Calculated properties

Pb2Li2STeF2 in P4mm by rev-vdW-DF2 → computed bandgap energy 0.88 eV
tetragonal SnAlAgSe₄ in #82 by HSE06 → conduction-band effective mass 0.21 m₀
Cs2HfF4Cl2 in C2/m by PBEsol → B0 15 GPa
orthorhombic MoTa₄Si₃ in #65, external pressure of 2 GPa by PBEsol → near-Fermi-level density of states (DOS, window half-width ≈ 0.2 eV) 0.593 states/eV per atom
Ga2NAs in R3m by r2SCAN → V/N 16.8 Å3/atom
monoclinic Au₄CdLi₃Ba₃ in #8 by WC → near-Fermi-level density of states (DOS, window half-width ≈ 0.4 eV) 0.500 states/eV per atom
C18H10Se4 in P-1, on the lattice of C18H10Te4 by rVV10 → computed bandgap energy 0.39 eV
monoclinic C₆H₆F₈O₆ in #15 by rVV10 → conduction-band effective mass 3.33 m₀
Ta2O5 in C2/m, +4.5% shear strain between [001] and [010] by PBEsol → computed min. direct gap 3.248 eV [experiment: unstrained Ta2O5 (Amm2): band gap 4.0 eV (powder, diffuse reflectance)]
orthorhombic MoTa₂O₈ in #35 by SevenNet-l3i5 (machine-learned potential) → V/N 14.3 Å3/atom
RbBiSTe in R3m by optPBE-vdW → V/N 34.4 Å3/atom
orthorhombic AlNi₃ in #65 by HSE03 (remark: doubtful) → mean Fermi speed 3.552 10⁵ m/s
orthorhombic ordered W₀.₅Mo₀.₅O₂ in #38 by HSE06 → computed bandgap energy 1.35 eV
monoclinic Ge₆Si₅C₅ in #8, external pressure of 2 GPa by PBEsol → unit-cell parameter a 13.61 Å, lattice parameter b 3.074 Å, unit-cell parameter c 12.65 Å, ρ_calc 4.625 g/cm3, mean distance to the closest neighbouring atom 1.936 Å, minimum distance from Si to its nearest neighbors 1.853 Å
tetragonal PdSr₂H₄ in #139 by vdW-DF-cx → V/N 14.5 Å3/atom
tetragonal CoAu₂Nb in #123, cell parameters taken from NbIr₂Co by PET-OMat-S (machine-learned potential) → elastic tensor component C44 122.1 GPa, ν (Hill average) 0.426, speed of sound (longitudinal, polycrystalline) 4.894 km/s, polycrystalline transverse sound velocity 1.758 km/s, elastic-constant Debye temperature TD 245.2 K
cubic OsMn₂Si in #216 by PBEsol+SOC → magnetic moment 0.51 μB per atom
tetragonal MoZr₃CN₃ in #123 by r2SCAN → V/N 11.7 Å3/atom
Sn4S6SeTe in R3m by mBJ → conduction-band effective mass 0.46 m₀
Fe6PtPd in Cm by MACE-MPA-0 (machine-learned potential) → V/N 13.0 Å3/atom
monoclinic Cd₂AgCu₃Si₂Se₈ in #5 by PBEsol (remark: doubtful: the gap is so narrow that the bands may be inverted) → hole effective mass mh* harmonically averaged over directions 0.160 m₀
orthorhombic IrNb₅ in #65, external pressure of 4 GPa by r2SCAN → unit-cell parameter a 4.542 Å, lattice parameter b 9.746 Å, unit-cell parameter c 4.569 Å, ρ_calc 10.78 g/cm3, mean distance to the closest neighbouring atom 2.780 Å
tetragonal AgCu₅P in #123 by MS2 → V/N 12.8 Å3/atom
hexagonal CuNiSr₂ in #194 by r2SCAN+rVV10 → V/N 29.4 Å3/atom
rhombohedral AgBr₃ in #166 by r2SCAN → computed min. direct gap 0.456 eV
In7Te in Fm-3m, +1.5% uniaxial strain along [110] by PBEsol (remark: doubtful: the k-mesh, or the interpolation on it, may be too coarse) → near-Fermi-level density of states (DOS, window half-width ≈ 0.2 eV) 0.386 states/eV per atom, E_strained − E_unstrained 0.578 meV atom⁻¹, uniaxial stress σ (positive in tension) 0.511 GPa
tetragonal IrBa₂O₄ in #139, +2% (001) biaxial strain by rSCAN → computed bandgap energy 0.00 eV [experiment: IrBa2O4 (I4/mmm): band gap 0.11 eV (film, 295 K, optical absorption edge)]
CsBe4As3 in P4/mmm, -3% uniaxial strain along [001] by PET-MAD-S 1.6 (machine-learned potential) → E_strained − E_unstrained 3.447 meV atom⁻¹, uniaxial stress σ (positive in tension) -1.983 GPa
rhombohedral In₃MgEu₄ in #166 by PBEsol → ΔHf -0.44 eV per atom
orthorhombic AlPd₅ in #59 by PBEsol → B0 197 GPa
hexagonal AlLiO₂ in #194 by WC → conduction-band effective mass 0.47 m₀
Ag2MgSiO4 in I-4, at 6 GPa by HSE06 → V/N 12.4 Å3/atom